First-principles data

1. Ge2 Sn3 (#8): GGA-PBEsol length of lattice vector a 7.622 angstrom, b lattice parameter 4.401 angstrom, lattice parameter c 18.03 angstrom
2. fluorite-type NiSi2, bismuth substituting for silicon, dopant: Bi, 25%: LAK DOS within ~0.4 eV of E_F 0.410 states/eV per atom
3. Hf2 N5 Ti2 Zr1 (#166): PET-OMat-S (machine-learned potential) incompressibility 249 GPa
4. Ge1 Sb1 Te4 Y1, neutral antimony antisite on the yttrium site in a sheet, supercell size: 28 atoms: rVV10 vertical distance between the top and bottom atoms 11.62 angstrom, average nearest-neighbor outward relaxation at the defect site 0.073 angstrom, maximum host-atom displacement Δr_max 0.332 angstrom
5. Al2 As1 Sb1 (#115): HSE06 computed largest gap near E_F 1.316 eV, computed E_LUMO − E_HOMO 1.316 eV
6. Ba1 Bi1 Cl1 O2 (#63), (100) slab, 5.8 Å thin film: r²SCANh computed E_g 3.84 eV [experiment: bulk Ba1 Bi1 Cl1 O2 (Cmcm): band gap 3.71 eV (powder, UV-vis diffuse reflectance)]
7. Co2 Mg1 O4 (#227): r²SCAN+rVV10 computed largest gap near E_F 1.766 eV, computed E_LUMO − E_HOMO 1.766 eV
8. WMo2Re2S10 (Cm), sheet, 1 layer: GGA-PBE conduction band minimum below the vacuum level 4.29 eV
9. Ru3 Si2 V1 Zr3 (#189), (10-10) slab, 5.7 Å thin film: r²SCAN (remark: doubtful: it includes the strain energy of another functional's geometry) E_surf 2.72 J/m^2
10. CdHgSeTe (P3m1), neutral Hg-on-Cd antisite, 36-atom cell: LDA average nearest-neighbor outward relaxation at the defect site 0.013 angstrom, maximum host-atom displacement Δr_max 0.022 angstrom
11. Au1 Cu1 Sn2 (#164), (11-20) slab, 8.6 Å thin film: GGA-PBE E_vac − E_F 4.42 eV
12. Ge1 S2 (#137), 2D sheet, 1L: HSE06@PBE computed smallest direct gap 2.809 eV
13. Co1 Ge4 Ni1 Pt6 Si4 (#8): PET-OMat-S (machine-learned potential) incompressibility 157 GPa
14. Au2 O3 (#43), (010) slab, 12.8 Å thin film: GGA-PBE (remark: doubtful: it includes the strain energy of another functional's geometry) E_surf 1.34 J/m^2
15. C3 Si5 (#156): GGA-PBEsol (remark: doubtful: it includes the strain energy of another functional's geometry) enthalpy of mixing ΔH_mix with respect to pure P63/mmc carbon and P63/mmc silicon 89.02 meV atom⁻¹
16. Ge1 Si1 (#15), (110) slab, 9.9 Å layer with hydrogen surface passivation: HSE06@PBE IP 5.11 eV
17. Mg1 O4 Zn3 (#121): GGA-PBE length of lattice vector a 4.621 angstrom, lattice parameter c 9.237 angstrom
18. Ge1 N4 Si2 (#11): GLLB-SC computed smallest direct gap 5.847 eV
19. rock-salt YSb, neutral vacancy on the antimony sublattice, 32-atom cell, Y-rich growth conditions: vdW-DF2 (remark: doubtful: it includes the strain energy of another functional's geometry) E_form 0.70 eV
20. Mg1 O2 Zn1 (#156), indium substituting for magnesium (site 1 of 2), 1 of 8 replaced: GGA-PBE substitution energy 3.48 eV
21. WC-type ZrS: PET-MAD-S 1.6 (machine-learned potential) elastic modulus C44 130.2 GPa
22. NiSi (Pmmn), (001) surface, 9.4 Å film: GGA-PBEsol mean NN distance 2.335 angstrom, height difference between the highest and lowest nuclei in the film 7.860 angstrom, shortest nearest-neighbor distance 2.335 angstrom
23. Ge1 Ni1 Pd1 Si1 (#11): GGA-PBEsol average volume per atom 13.9 Å3/atom
24. Al1 In3 P3 Sb1 (#38): GGA-PBE length of lattice vector a 4.269 angstrom, b lattice parameter 8.478 angstrom, lattice parameter c 12.04 angstrom